DFT results

Ga2AlN3 (I-4m2), +4.5% shear strain between [100] and [001]
functional: PBEsol
static relative permittivity: 9.7

Ge5Si (Imm2, no. 44), +1.5% biaxial strain in the (001) plane, other dimensions held
functional: GFN1-xTB (tight binding)
lowest Γ-point phonon frequency excluding acoustic modes (imaginary reported as negative): 69.26 cm⁻¹

γ-AlH3, +1% uniaxial strain along [100]
functional: RPBE
mean atomic volume: 10.1 Å^3/atom
expt.: unstrained AlH3 (Pnnm): volume 9.52 Å³/atom (293 K, diffraction)

manganese tin nitride (Mn3SnN) (R-3m, no. 166), +0.8% biaxial strain in the (0001) plane
functional: LDA
net spin moment: 0.00 μB per atom
expt.: unstrained Mn3SnN (perovskite, Pm-3m): saturation moment per atom 0.396 μB (ferromagnetic, per Mn atom)